Computed values

SrFCl (P4/nmm); DFT (LDA); G<sub>Hill</sub> 30.71 GPa; E<sub>Hill</sub> 79.50 GPa; elastic modulus C<sub>11</sub> 106.3 GPa; elastic modulus C<sub>12</sub> 35.90 GPa; elastic modulus C<sub>13</sub> 50.57 GPa; vs experiment: C11 93.8 GPa (ultrasonic and Brillouin scattering), C12 29.6 GPa (ultrasonic and Brillouin scattering)
NiAs-type titanium arsenide (P6<sub>3</sub>/mmc), relaxed from the NiAs structure type; DFT (LDA); Debye characteristic temperature from elastic data 447.7 K
α-germanium nitride, +3.6% uniaxial deformation along [0001]; DFT-PBEsol (remark: doubtful); hole eff. mass (directional harmonic avg.) 1.521 m0
GeSi<sub>3</sub>O<sub>8</sub> (Immm), under biaxial strain of +3% in the (010) plane; optB88-vdW; hole eff. mass (directional harmonic avg.) 1.365 m0
CoNiTi2O6 (R3), +1.5% uniaxial strain along [0001]; rigid-ion Morse (force field); strain energy E<sub>s</sub> 1.764 meV per atom; uniaxial stress σ (positive in tension) 3.564 GPa
MoTe<sub>2</sub> (molybdenum ditelluride), two-dimensional (2D) nanosheet, both in-plane lattice constants changed by +0.5%; MS2; ionization potential (IP) 5.02 eV
Al<sub>3</sub>PtRu<sub>4</sub>Ti<sub>2</sub> (R3m); DFT-PBE; E<sub>form</sub> -0.84 eV atom⁻¹
AlGa<sub>2</sub>SbAs<sub>2</sub> (Cm), under biaxial strain of -1% in the (001) plane; DFT-r2SCAN; hole eff. mass (directional harmonic avg.) 0.153 m0; strain energy E<sub>s</sub> 2.067 meV per atom; direction-averaged in-plane stress σ<sub>ip</sub> (positive for tension) -1.315 GPa
NbZrC (P2/m), fixed TaNbC cell; DFT-PBE; electronic density of states near the Fermi level (within about 0.2 eV) 0.688 states/eV per atom
KTaO<sub>3</sub> (potassium tantalate) (Pm-3m); DFT-PBE; volume per atom 13.0 Å3/atom; vs experiment: volume 12.69 Å³/atom (298 K, diffraction)
W<sub>4</sub>TaC<sub>5</sub> (P-6m2); DFT-PBEsol; ρ<sub>calc</sub> 15.44 g cm⁻³; mean nearest-neighbour (NN) spacing 2.190 Å; unit-cell parameter a 2.922 Å; cell length c 14.20 Å; average nearest-neighbor distance at the 6-coordinate Ta site 2.254 Å
YGa<sub>2</sub>B<sub>3</sub>N<sub>6</sub> (P3m1); WC; hole eff. mass (directional harmonic avg.) 0.588 m0
Ti<sub>5</sub>C<sub>2</sub>N<sub>3</sub> (I4/mmm), under biaxial strain of +1% in the (110) plane; DFT-PBE; volume per atom 9.9 Å3/atom
NaCl (sodium chloride) (P6<sub>3</sub>/mmc), initialized in the wurtzite phase; PET-OMat-S+D3(BJ) (machine-learned potential); volume per atom 26.5 Å3/atom; vs experiment: NaCl (Fm-3m): volume 21.99 Å³/atom (293 K, diffraction)
LiLa4AuO8 (Cmmm), +1.5% uniaxial strain along [001]; DFT-PBEsol; unit-cell parameter a 5.698 Å; b 12.32 Å; cell length c 5.800 Å; ρ<sub>calc</sub> 7.237 g cm⁻³; mean nearest-neighbour (NN) spacing 2.225 Å; minimum first-shell coordination distance d<sub>min</sub> of Au 2.013 Å; vs experiment: LiLa4AuO8 (Cmmm): a = 5.762, b = 12.466, c = 5.768 Å (diffraction, on the paper's own axes)
Li2Ag (P6/mmm); DFT-r2SCAN; wavenumber of the lowest-lying optical phonon at the Brillouin zone centre (negative if imaginary) -89.05 cm-1
MoCoSi (P-62m), on the lattice of MoCoGe; DFT (LDA); calculated electronic band gap 0.00 eV
WSeTe, two-dimensional (2D) nanosheet; HSE06@PBE; ionization potential (IP) 4.93 eV
Zr<sub>3</sub>HfO<sub>8</sub> (Cmmm); DFT-r2SCAN; volume per atom 10.9 Å3/atom
TaBiPb<sub>2</sub>O<sub>6</sub> (Pmm2); vdW-DF-cx; average electron effective mass 0.52 m0
NbWMo5 (Fmm2), -1.6% uniaxial strain along [001]; PET-OMAD-S (machine-learned potential); strain energy E<sub>s</sub> 2.724 meV per atom; uniaxial stress σ (positive in tension) -3.549 GPa
Co2ScSi2 (I4/mmm); DFT-PBEsol; electronic density of states near the Fermi level (within about 0.2 eV) 0.489 states/eV per atom
olivine lithium iron arsenate; PET-OMat-S (machine-learned potential) (remark: not the ground state; without LO-TO splitting); highest Γ-point phonon frequency 841 cm-1
GeS (germanium monosulfide) (R3m); RPBE (remark: doubtful: it relaxed to a cell whose proportions differ from the given one's by over 8%); volume per atom 22.7 Å3/atom; vs experiment: GeS (Pnma): volume 20.54 Å³/atom (diffraction)